Crystal	Space group	Case	Theory	Remark	Result	experimental value
Ag2CuSiS4	I-4	neutral Cu vacancy, 32-atom cell, from the pure elements	HSE	doubtful: it includes the strain energy of another functional's geometry	formation enthalpy 2.0 eV	-
Sc3ZrO6	P21/m, no. 11	-	r²SCAN	-	D(E) averaged from about 0.4 eV below to about 0.4 eV above EF 0.093 states/eV per atom; Hill shear modulus 95.45 GPa; E_VRH 247.2 GPa; ν_VRH 0.295; polycrystalline P-wave velocity 8.241 km s⁻¹; aggregate shear-wave velocity VS 4.445 km s⁻¹	-
Ti2Cr2GaS8	Imm2, no. 44	Ga_Cr^0, 26-atom cell	SCAN+rVV10	-	D(E) averaged from about 0.4 eV below to about 0.4 eV above EF 0.115 states/eV per atom; spin polarization P close to the Fermi level 51.93 %; net spin magnetic moment per cell 10.89 Bohr magnetons; largest atomic spin magnetic moment 2.875 Bohr magnetons	-
BeCd3Zn2Te6	P1	-	r²SCAN	-	a 4.381 Å; b lattice parameter 7.271 Å; unit-cell edge length c 11.74 Å	-
Co3Ni3Cu	P63/m	-	r²SCAN	-	formation energy from the elements 0.1 eV per atom	-
scheelite-type BaMoO4	I41/a	Sr substituting for Ba, 12.5% Sr	GGA-PBEsol	-	theoretical width of the largest electronic gap close to EF 3.959 eV; theoretical highest occupied to lowest unoccupied eigenvalue gap 3.959 eV	undoped BaMoO4 (scheelite, I41/a): optical gap = 4.5 eV (powder, ball-milled 5 h at 500 rpm, crystallite size 24 nm, UV-Vis absorption)
Cu3BiSe4	Pmn21	(110) surface, 10.4 Å film	r²SCAN	-	D(E) averaged from about 0.2 eV below to about 0.2 eV above EF 0.687 states/eV per atom	-
Y2Sc2GaN5	R3m, no. 160	N_i^0, 30-atom cell, from the pure elements	PET-OMat-S+D3(BJ) (machine-learned potential)	-	formation enthalpy 2.1 eV	-
MgRh2In	P4/mmm	neutral In vacancy, 32-atom cell, from the pure elements	LDA+SOC	doubtful: it includes the strain energy of another functional's geometry	formation enthalpy 4.6 eV	-
Ti5Ru6Al	Immm	neutral Ti-on-Ru antisite (next to 2 Al and 6 Ti), 24-atom cell, from the pure elements	HSE	doubtful: it includes the strain energy of another functional's geometry	formation enthalpy 2.7 eV	-
CsTaP2O8	C2/m, no. 12	-	HSE	-	theoretical width of the largest electronic gap close to EF 5.055 eV; theoretical highest occupied to lowest unoccupied eigenvalue gap 5.055 eV	-
Sc6PtSe2	P-62m, no. 189	(10-10) surface plane, 6.5 Å film	optB88-vdW	-	D(E) averaged from about 0.2 eV below to about 0.2 eV above EF 1.394 states/eV per atom	-
Sc2Mn2CSi2	I4/mmm, no. 139	-	PET-OMat-S (machine-learned potential)	-	lowest optical-branch frequency at the BZ center (negative for an imaginary mode) 144.3 1/cm	-
cesium hexachloroselenate	Fm-3m, no. 225	(110) surface plane, 7.3 Å film	MS0	doubtful: it includes the strain energy of another functional's geometry	surface energy per unit area 0.1 J/m²	-
nickel metavanadate	Amm2, no. 38	-	SevenNet-0 (machine-learned potential)	-	volume per atom 15 Å3/atom	NiV2O6 (P-1): volume = 10.88 Å³/atom (diffraction)
ScCrAs2	R-3m	(11-20) surface, 5.6 Å film	GGA-PBEsol	-	magnetization M 0.7 μB/atom	-
Pd6CuGa5	P2/m	-	PET-MAD-S 1.6 (machine-learned potential)	doubtful: it relaxed to a cell whose proportions differ from the given one's by over 8%	volume per atom 14 Å3/atom	-
BaH2O7Cl2	C2/c, no. 15	Br_Cl, 1 in 4	r²SCAN+D4	-	substitution energy 0.4 eV	-
Mg2Cd2ZnS5	Cm	Ag substituting for Zn, 1 in 5	r²SCAN	-	substitution energy 2.6 eV	-
ordered Mg0.4Zn0.6Se	I-4m2, no. 119	(100) surface plane, 6.1 Å film	GGA-PBEsol	-	surface energy per unit area 0.5 J/m²	-
ordered Zr0.5Ti0.5As	R3m, no. 160	As_Zr^0, 28-atom cell, from the pure elements	r²SCAN	-	formation enthalpy 3.5 eV	-
NbTi5C6	C2/m, no. 12	(010) surface plane, 9.2 Å film	HSE	-	theoretical VBM–CBM gap 0.0 eV	-
Zr3C2Sn	P63/mmc	neutral Zr vacancy (3-fold site), 36-atom cell	LDA	-	D(E) averaged from about 0.4 eV below to about 0.4 eV above EF 0.287 states/eV per atom	-
trititanium aluminide	P63/mmc, no. 194	Ir_Ti, 1 in 18	HSE	doubtful: it includes the strain energy of another functional's geometry	substitution energy -1.1 eV	-